[PBE+D3(BJ)] 1T-NbTe2 (P-3m1), +2.25% shear strain between [1-100] and [0001] (remark: without LO-TO splitting): highest Γ-point phonon frequency = 259 cm-1 [experiment: unstrained NbTe2 (monoclinic distorted 1T, C2/m): highest zone-centre phonon = 254.1 cm⁻¹ (Raman spectroscopy)]
[GGA-PBEsol] ordered HgSe0.5Te0.5 (R3m) (remark: without LO-TO splitting): highest Γ-point phonon frequency = 161 cm-1
[MACE-MPA-0+D3(BJ) (machine-learned potential)] Mo2S3Se (P3m1), -1.5% uniaxial strain along [1-100] (remark: without LO-TO splitting): highest Γ-point phonon frequency = 484 cm-1
[revPBE] trigonal Te, +0.8% uniaxial strain along [1-100] (remark: doubtful: the differences between the cells may be largely numerical noise or rounding; without LO-TO splitting): highest Γ-point phonon frequency = 138 cm-1 [experiment: unstrained Te (P3221): highest zone-centre phonon = 142 cm⁻¹ (Raman)]
[DFT-LDA] ZrHfAs2I2, ultrathin sheet (remark: without LO-TO splitting): highest Γ-point phonon frequency = 231 cm-1
[PBE+D3(BJ)] Ga2SeS (R3m), +3.38% shear strain between [1-100] and [0001] (remark: without LO-TO splitting): highest Γ-point phonon frequency = 331 cm-1 [experiment: unstrained GaSe0.5S0.5 (alloy, layered hexagonal, P63/mmc): highest zone-centre phonon = 340 cm⁻¹ (Raman spectroscopy)]
[rev-vdW-DF2] Hf3S4Se2 (P-3m1), +2% biaxial strain in the (0001) plane, other dimensions held (remark: without LO-TO splitting): highest Γ-point phonon frequency = 311 cm-1
[PET-MAD-S 1.6 (machine-learned potential)] wurtzite InN (P63mc) (remark: without LO-TO splitting): highest Γ-point phonon frequency = 571 cm-1 [experiment: InN (F-43m): highest zone-centre phonon = 457 cm⁻¹ (film, Raman scattering)]